Calculated properties

Task: estimate the r²SCAN+D3(BJ) result for ordered Nb2Te0.5Se0.5 (#74).
Answer: N(E) within ~0.4 eV of E_F 0.560 states/eV per atom, highest Γ-point phonon frequency of the simulation cell 261.7 cm^-1 and ΔE_mix vs. P4/nmm Nb2Se and P4/nmm Nb2Te 1.049 meV per atom

As measured, CdGeAs2 (I-42d) has a band gap of 0.53 eV.
Q: What does hybrid DFT (HSE06) give for chalcopyrite CdGeAs2 (#122)?
A: The calculated minimum direct band gap is 0.463 eV.